Formula & Symmetry & Case & Theory & Remark & Calculated VBM–CBM gap [eV] & lab value \\
\hline
RbBa2TaO5 & Immm & +0.8% biaxial strain in the (010) plane & r2SCANh & - & 4.47 & - \\
MgMoCl6 & R-3 & - & r2SCAN & - & 0.00 & - \\
ZrTiB4 & P6/mmm & - & HSEsol+SOC & - & 0.00 & - \\
Zr4MgSn & I422 & on the lattice of Zr4AlSn & PBEsol & - & 0.00 & - \\
MgLu2GeO6 & R3 & +2.4% biaxial strain in the (0001) plane & revPBE0 & - & 6.36 & - \\
Mo4IrPt3 & Amm2 & - & HSE06 & - & 0.00 & - \\
Sn3PbSi2 & Imm2 & (100) biaxial strain, ε_∥ = +3.6%, ε_⊥ = 0 & PBEsol & - & 0.00 & - \\
W2MoSi & Ama2 & - & HSEsol & - & 0.00 & - \\
zirconium disilicide & Cmmm & - & r2SCAN+rVV10 & - & 0.00 & ZrSi2 (Cmcm): band gap 0 eV (metallic, no gap) \\
D022 NbPd3 & - & - & rev-vdW-DF2 & - & 0.00 & - \\
delafossite silver aluminate & R-3m & +0.75% isotropic strain within the (10-10) plane & HSE06 & - & 2.74 & unstrained AgAlO2 (3-layer polytype, R-3m): band gap 3.2 eV (powder, diffuse reflectance) \\
WCo & Pmma & - & HSEsol+SOC & - & 0.00 & - \\
In2GaN3 & P-3m1 & - & AM05 & - & 0.33 & - \\
Cs2KRbAu4Se4 & Imm2 & - & HSE06 & - & 2.60 & - \\
Mn2GeSe4 & Cmmm & - & HISS & not the ground state; doubtful & 0.75 & - \\
MgTaRh2 & P4/mmm & keeping the MgWRh2 lattice & HSE06 & - & 0.00 & - \\